First-principles data

RaCrS2 in No. 129, +4.5% equibiaxial strain in (001); LDA; average volume per atom 25 Å^3/atom
D0a MoNi3, +2.4% equibiaxial strain in (010); EAM (force field) (remark: doubtful: it relaxed to a cell whose proportions differ from the given one's by over 8%); average volume per atom 12 Å^3/atom [expt.: unstrained MoNi3 (Pmmn): volume = 11.90 Å³/atom (diffraction)]
PbCdSTe in No. 160, -3% equibiaxial strain in (0001); HSE06; average volume per atom 26 Å^3/atom
wolframite-type gallium tantalate, +3% equibiaxial strain in (001); r2SCAN; average volume per atom 11 Å^3/atom
Pb2Sn2S3Se in No. 166; PET-OMAD-S (machine-learned potential); average volume per atom 25 Å^3/atom
NbPt4Se8Te2 in No. 156, at 2 GPa; r2SCAN+D3(BJ); average volume per atom 21 Å^3/atom
Cd6S5Te in No. 146; HSE06; average volume per atom 27 Å^3/atom
ZrPt2SSe5 in No. 156; rev-vdW-DF2; average volume per atom 22 Å^3/atom
K2LiMoO3F3 in No. 146; PBEsol; average volume per atom 15 Å^3/atom
AlCu7 in No. 10; BEEF-vdW; average volume per atom 13 Å^3/atom
TiRuRhAl in No. 216, +1.2% equibiaxial strain in (110); PBEsol; average volume per atom 14 Å^3/atom
Ti3V3MoCo in No. 146; PBEsol; average volume per atom 14 Å^3/atom
InGaSb2 in No. 166; r2SCAN; average volume per atom 26 Å^3/atom
CdZn5S4Te2 in No. 146; PBEsol; average volume per atom 23 Å^3/atom
Si3GeC2 in Cmc21; MACE-MPA-0 (machine-learned potential); average volume per atom 14 Å^3/atom
YHf4Ni5 in No. 123; PBEsol; average volume per atom 16 Å^3/atom
Pr2Zr2O5S2 in I4/mmm, at 2.5 GPa; PBEsol; average volume per atom 17 Å^3/atom
Ga2SeTe2 in Imm2, +2.25% uniaxial strain along [100]; HSE06; average volume per atom 31 Å^3/atom
In2Ti2O7 in No. 12, +2% equibiaxial strain in (001); HSE06; average volume per atom 14 Å^3/atom
Nb2C in P-3m1; r2SCAN; average volume per atom 14 Å^3/atom
Ba2Pt3CuSn4 in No. 115, at 0.5 GPa; HSEsol; average volume per atom 23 Å^3/atom
Fe9Al2Si in P-3m1; PET-OMat-S (machine-learned potential); average volume per atom 12 Å^3/atom
rhodium aluminide in No. 198; r2SCAN-L; average volume per atom 14 Å^3/atom
CrAs2S4 in No. 2; PBEsol; average volume per atom 19 Å^3/atom